Calculated properties

crystal & symmetry & case & experiment & method & result \\
\hline
Zn3HgS3Se & Pm & - & - & PBEsol & CBM effective mass 0.10 m₀ \\
orthorhombic CoRhPt₂Cu₂ & Pmm2, #25 & - & - & PBEsol & average volume per atom 13 Å3/atom \\
hexagonal CoFe & P6̄m2, #187 & - & - & r²SCAN & Debye temperature from elastic wave velocities 620.1 K \\
cubic Sr₂TiBiO₆ & Fm3̄m, #225 & - & - & AM05 & density of states N(E) averaged over approximately EF ± 0.2 eV 0.199 states/eV per atom \\
rhombohedral Ge₃Si₃N₈ & R3̄m, #166 & - & - & rSCAN & direction-averaged hole mass mh (harmonic mean) 0.813 m₀ \\
L12 AuCu₃ & Pm3̄m, #221 & - & volume 13.08 Å³/atom (diffraction) & PBEsol & average volume per atom 13 Å3/atom \\
tetragonal In₄GaAs₂P₃ & I4̄m2, #119 & - & - & PBEsol & CBM effective mass 0.03 m₀ \\
orthorhombic WRuIrCo & Pmmm, #47 & - & - & r²SCAN & formation enthalpy -0.1 eV/atom \\
RuB2 & Pmmn & +1.6% biaxial strain in the (001) plane & - & r²SCAN+rVV10 & density of states N(E) averaged over approximately EF ± 0.2 eV 0.193 states/eV per atom; E(ε) − E(0) 8.662 meV per atom; mean biaxial stress (tension positive) 9.632 GPa \\
orthorhombic VRe₂Sn & Ama2, #40 & - & - & MACE-MPA-0 (machine-learned potential) & formation enthalpy 0.2 eV/atom \\
cubic GaPb₃ & Fm3̄m, #225 & - & - & PET-OMat-S (machine-learned potential) & average volume per atom 30 Å3/atom \\
hexagonal W₃NbS₈ & P6̄m2, #187 & - & - & GFN1-xTB (tight binding) & lowest zone-centre optic mode frequency (negative when imaginary) 12.26 cm⁻¹ \\